DFT results

rocksalt titanium mononitride, +3% shear strain between [001] and [110] | MEAM (force field) (remark: without LO-TO splitting) | highest phonon wavenumber at q = 0 (without LO–TO splitting) 546 cm⁻¹
SnReSe4 (P3m1), at 0.5 GPa | LDA | magnetization M 0.12 μ_B/atom
InAlN2 (P3m1) | PBE+D2 (remark: doubtful: it includes the strain energy of another functional's geometry) | total energy with respect to the Pmn21 structure 52.77 meV atom⁻¹
VGeSi (P4mm) | PBEsol | electronic DOS in a window of about ±0.4 eV centered on the Fermi energy 0.450 states/eV per atom
Al1 Ga1 In2 N4 (No. 8), +2.4% biaxial strain in the (001) plane | PET-OMat-S (machine-learned potential) | volume 13.9 Å3/atom
Heusler-type trimanganese silicide | r2SCAN | electronic DOS in a window of about ±0.2 eV centered on the Fermi energy 0.450 states/eV per atom | average Fermi velocity 2.850 10⁵ m/s | spin polarization P close to the Fermi level -89.15 % | maximum spin magnetic moment on a single atom 1.700 Bohr magnetons [expt.: ordered moment = 2 μB (Heusler type, for Mn, Mn I site, approximate)]
Co5 Fe7 Ni2 (No. 65) | PET-OMat-S (machine-learned potential) | lowest optical phonon frequency at Γ (imaginary shown as negative) -82.94 cm⁻¹
Co1 Fe2 Ni1 (No. 123), -0.5% biaxial strain in the (001) plane | LDA | magnetization M 1.94 μ_B/atom
Al3 As1 P1 Sb1 (No. 156), -3% biaxial strain in the (0001) plane | LAK | calculated band gap 0.64 eV
Al5 Au4 Ga3 (No. 111), P-42m order with 42% unlike pairs | optB88-vdW (remark: doubtful: it includes the strain energy of another functional's geometry) | E_form -0.38 eV atom⁻¹
Ta3Hf2ZrSb2 (Pm) | PBE | volume 20.1 Å3/atom
Sr2MgReO6 (Fm-3m) | PBEsol (remark: doubtful) | volume 12.2 Å3/atom [expt.: Sr2MgReO6 (I4/mmm): volume = 12.30 Å³/atom (diffraction)]
In3GaO6 (R3), +2.4% biaxial strain in the (11-20) plane | HSEsol | calculated band gap 2.66 eV
titanium trialuminide (TiAl3) (No. 139), on the lattice of VAl3 | PBEsol (remark: without LO-TO splitting) | highest phonon wavenumber at q = 0 (without LO–TO splitting) 384 cm⁻¹
w-boron nitride, +2% biaxial strain in the (0001) plane | GFN1-xTB (tight binding) | volume 6.1 Å3/atom [expt.: unstrained BN (F-43m): volume = 5.91 Å³/atom (diffraction)]
Al1 Cr1 Ni6 (No. 123) | PBE | volume 11.2 Å3/atom